DFT results

MgZrO3 [R-3] by r2SCAN => volume 11.6 Å³/atom
tetragonal K2Ba2OTe2 [I4/mmm, no. 139] by r2SCAN => volume 36.4 Å³/atom
monoclinic Nb5Ru4B [P2_1/m, no. 11] by r2SCAN => volume 14.9 Å³/atom
monoclinic SbS2 [C2/m, no. 12], spin polarisation off by r2SCAN+rVV10 => volume 25.2 Å³/atom
Ge2C [Cmmm], no spin by r2SCAN => volume 19.0 Å³/atom
LiScGaZr2N5 [P3m1] by r2SCAN => volume 12.0 Å³/atom
tetragonal SmMoRuSi2 [I-4m2, no. 119] by PBEsol => volume 17.2 Å³/atom
Ba2NiRuTe6 [P2/m] by r2SCAN => volume 32.5 Å³/atom
triclinic ScNb3C3 [P1, no. 1] by r2SCAN => volume 13.1 Å³/atom
monoclinic YTa3N6 [P2_1/m, no. 11] by r2SCAN => volume 13.1 Å³/atom
orthorhombic ordered Sn0.5Si0.5O2 [Pbcn, no. 60] by r2SCAN => volume 9.8 Å³/atom
orthorhombic MnSnVO6 [Pca2_1, no. 29] by r2SCAN+U+rVV10 => volume 10.5 Å³/atom
PdBe [P213] by r2SCAN => volume 11.5 Å³/atom [experiment: PdBe (Pm-3m): volume 11.13 Å³/atom (diffraction)]
In2SbSe5 [C2/m] by r2SCAN => volume 26.9 Å³/atom
orthorhombic GeWO5 [Ima2, no. 46] by r2SCAN+rVV10 => volume 13.2 Å³/atom
orthorhombic Mo3N4 [Cmc2_1, no. 36] by r2SCAN => volume 10.8 Å³/atom
Sc2ZrTaN5 [C2/m], no spin by r2SCAN => volume 12.5 Å³/atom
rhombohedral Cu3MgGeTc3O12 [R3, no. 146] by r2SCAN+U => volume 10.2 Å³/atom
rhombohedral HfV2Co [R-3m, no. 166] by r2SCAN => volume 14.7 Å³/atom
rhombohedral Mn2Sc2S5 [R3m, no. 160] by r2SCAN+rVV10 => volume 21.1 Å³/atom
TiMnAuP [Pm] by r2SCAN+rVV10 => volume 15.9 Å³/atom
rhombohedral NaBiO2 [R-3m, no. 166] by r2SCAN+rVV10 => volume 14.8 Å³/atom [experiment: NaBiO2 (C2/c): volume 15.60 Å³/atom (diffraction)]
alpha-quartz SiO2 [P3221] by r2SCAN => volume 12.7 Å³/atom [experiment: volume 12.62 Å³/atom (diffraction)]
monoclinic vanadium ferrite (Fe2VO4) [P2_1/m, no. 11] by r2SCAN+U => volume 11.0 Å³/atom
tetragonal Zr2Nb3Sn3 [I4/m, no. 87] by r2SCAN => volume 20.5 Å³/atom
orthorhombic FeCo2Os [Cmcm, no. 63] by PBEsol => volume 11.0 Å³/atom
monoclinic Ga2MoO6 [P2_1/c, no. 14] by r2SCAN => volume 11.2 Å³/atom
rhombohedral Mg2O(CN2) [R-3m, no. 166] by r2SCAN+rVV10 => volume 10.0 Å³/atom
cubic V3MnO [Pm-3m, no. 221], spin polarisation off by r2SCAN => volume 11.4 Å³/atom
rhombohedral RhSCl [R-3m, no. 166] by r2SCAN => volume 19.7 Å³/atom
tetragonal Ni2CrO5 [I4_1/amd, no. 141] by r2SCAN+U => volume 11.6 Å³/atom
Fe3PdAl4 [I4/mmm] by r2SCAN => volume 13.0 Å³/atom